According to LAK, cubic CsHgBr3 (cesium mercury bromide) (space group Pm-3m) (uniaxial strain ε = -3% along [111]) has a V/N of 36.3 Å³/atom. Experimentally, unstrained CsHgBr3 (Pm-3m) has a volume of 38.42 Å³/atom (diffraction).

At the DFT-PBEsol level, hexagonal Ti6AlSiC4 (space group P-6m2) (ε_biax = +3% in the (0001) plane) shows a total energy per atom referenced to zero strain of 26.32 meV/atom and a mean in-plane stress σ∥ (positive = tensile) of 11.25 GPa.

According to PBE+D3(BJ), orthorhombic BiVN2Br2 (space group Amm2) has a lattice parameter a of 10.80 Å, a b-axis lattice constant of 3.351 Å, a lattice parameter c of 5.763 Å, a crystallographic density Dx of 7.130 g/cm3 and a ⟨dNN⟩ of 2.435 Å.

At the PET-MAD-S 1.6 (machine-learned potential) level, Ag5CuIn2 (space group Pmm2) (remark: without LO-TO splitting) shows a highest-frequency Γ mode without LO–TO splitting of 166 1/cm.